* Mg2Cd2Zn2Se5S (space group C2): DFT-r2SCAN computed band gap 1.90 eV
* Ta2WAl3 intermetallic (space group R-3m), on the lattice of Hf2WAl3: DFT-r2SCAN mean distance to the nearest neighbour 2.783 Å, mean distance from the Ta site to its 16 nearest neighbours 3.135 Å
* ZrHf2B6 (zirconium hafnium boride) (space group P6/mmm): WC volume 9.9 Å³/atom
* AlGaSnI6 (aluminum gallium tin iodide) (space group R3), +0.5% uniaxial strain along [1-100]: TASK computed smallest direct gap 3.311 eV
* ZrTiC (zirconium titanium carbide) (space group C2/m): DFT-r2SCAN volume 15.2 Å³/atom
* SbS2 (space group C2/m), -1% biaxial strain in the (001) plane: r2SCAN+D3(BJ) energy relative to the unstrained cell 1.439 meV/atom, mean in-plane stress, positive in tension -1.010 GPa
* Ra2LaBiO6 (space group R-3): DFT-PBEsol (remark: without LO-TO splitting) top optical phonon 634 cm-1
* Al3Ga2P4As (space group Imm2), -1.2% biaxial strain in the (010) plane: DFT-PBEsol lowest optical phonon at the zone centre (negative if imaginary) 74.32 cm⁻¹
* Al4P2AsSb (space group P-42m): TASK computed smallest direct gap 1.395 eV
* TiGeO4 (space group I-4m2), -2% biaxial strain in the (001) plane: DFT-HSE06 computed band gap 4.26 eV
* Zr2PtNiGe2 (zirconium platinum nickel germanide) (space group R3m): GW (G0W0@r2SCAN) computed smallest direct gap 1.591 eV
* Sc2Cu3RhSi4 (scandium copper rhodium silicide) (space group C222): PET-OMat-S (machine-learned potential) volume 15.0 Å³/atom
* In5Sb3As2 (space group C2): HISS volume 31.6 Å³/atom
* In2La4Ca2SO (space group I4/mmm): MACE-MPA-0 (machine-learned potential) bulk modulus 52 GPa
* GaSc3InN5 (gallium scandium indium nitride) (space group Imm2): DFT-r2SCAN lowest optical phonon at the zone centre (negative if imaginary) -75.98 cm⁻¹
* K2NiF4-type Ca2SiO4 (space group I4/mmm), +3% biaxial strain in the (100) plane, other dimensions held: MACE-MPA-0 (machine-learned potential) energy relative to the unstrained cell 20.50 meV/atom, mean in-plane stress, positive in tension 9.072 GPa
* Cr2MoMn intermetallic (space group R-3m): SCAN+rVV10 (remark: doubtful) computed band gap 0.00 eV
* CaTiPt2Sn intermetallic (space group I-4m2), on the lattice of CaTiPt2Al: DFT-HSE06 computed band gap 0.00 eV
* RuGe2 (ruthenium germanide) (space group C2/m), at 20 GPa: DFT-r2SCAN longest distance from Ru to its first shell of neighbours 2.961 Å, change in volume -9.597 %
* TiS (space group I41md): BLYP volume 15.9 Å³/atom; vs experiment: TiS (R-3m): volume 14.86 Å³/atom (diffraction)
* B2 CoGa (space group Pm-3m), at 9 GPa: PET-OMAD-S (machine-learned potential) shear modulus (Hill average) 75.38 GPa, Young's modulus (Hill average) 203.4 GPa, elastic constant C11 266.9 GPa, elastic constant C12 204.7 GPa, elastic constant C44 134.4 GPa, Poisson's ratio (Hill average) 0.350
* MnFeCo2Ni6 (space group Pm): DFT (LDA) (remark: doubtful: it includes the strain energy of another functional's geometry) energy of formation 0.09 eV/atom
* FrPdS2 (francium palladium sulfide) (space group Cmcm): DFT-PBEsol density of states within about 0.2 eV of the Fermi level 0.715 states/eV per atom
* WNi4 (space group I4/m): DFT-r2SCAN density of states within about 0.2 eV of the Fermi level 0.873 states/eV per atom